{"formula": "ScOF", "sg": "Pmmn", "xc": "HSE06+D3", "calculated min. direct gap [eV]": 6.61, "density [g/cm3]": 3.85, "energy above the convex hull of competing phases [meV atom⁻¹]": 58}
{"formula": "N2IO6Br", "sg": "C2", "xc": "HSE", "calculated min. direct gap [eV]": 3.64}
{"formula": "LuMg2TaO6", "sg": "Cm", "xc": "HSE", "calculated min. direct gap [eV]": 4.06, "density [g/cm3]": 6.76, "energy above the convex hull of competing phases [meV atom⁻¹]": 167}
{"formula": "Sr2FeInO5", "sg": "Ima2", "xc": "HSE", "calculated min. direct gap [eV]": 3.01}
{"formula": "TlLuSe2", "sg": "Fd-3m", "xc": "HSE", "calculated min. direct gap [eV]": 2.02}
{"formula": "LiMo3Se3 (lithium molybdenum selenide)", "sg": "Pmna", "xc": "HSE", "calculated min. direct gap [eV]": 0.42}
{"formula": "stannite copper cadmium germanium selenide", "xc": "HSE", "calculated min. direct gap [eV]": 0.85, "measured": "band gap 1.2 eV (tetragonal stannite, single crystal, 300 K, optical absorption)"}
{"formula": "AuAt2Cl", "sg": "Cm", "xc": "HSE", "calculated min. direct gap [eV]": 1.69}